Calculated properties

According to r2SCAN+rVV10, Li2CuP (lithium copper phosphide) (F-43m, #216) has an incompressibility of 79 GPa.

According to DFT (r2SCAN), TlGdTi2O6 (thallium gadolinium titanium oxide) (Pmc21, #26) has an incompressibility of 136 GPa.

At the DFT (r2SCAN) level, cadmium orthoarsenate (P21/c, #14) shows an incompressibility of 63 GPa.

According to r2SCAN+rVV10, MgPdPtSb (magnesium palladium platinum antimonide) (F-43m, #216) has an incompressibility of 135 GPa.

Experiment gives CrO(OH) (Pmn21) a bulk modulus of 191 GPa (300 K, synchrotron X-ray diffraction to 6.2 GPa). According to r2SCAN+U, guyanaite (chromium(III) oxyhydroxide) (Pmn21, #31) has an incompressibility of 182 GPa.

According to DFT (r2SCAN), A15 Nb3Au has an incompressibility of 192 GPa.

According to DFT (r2SCAN), CdIn2SiN4 (Pmn21, #31) has an incompressibility of 161 GPa.

According to r2SCAN+rVV10, NH4In4I5 (Cmm2, #35) has an incompressibility of 16 GPa.

At the r2SCAN+rVV10 level, Ga2SbAs (Pmn21, #31) shows an incompressibility of 63 GPa.

According to DFT (PBEsol), CaGe2S2 (P-3m1, #164) has an incompressibility of 54 GPa.

According to DFT (r2SCAN), Zn2AuInTe4 (zinc gold indium telluride) (I-4, #82) has an incompressibility of 49 GPa.

In experiments on CaAl4O7 (C2/c), the bulk modulus is 123 GPa (single crystal, high-pressure synchrotron single-crystal X-ray diffraction). At the DFT (r2SCAN) level, grossite monocalcium dialuminate shows an incompressibility of 123 GPa.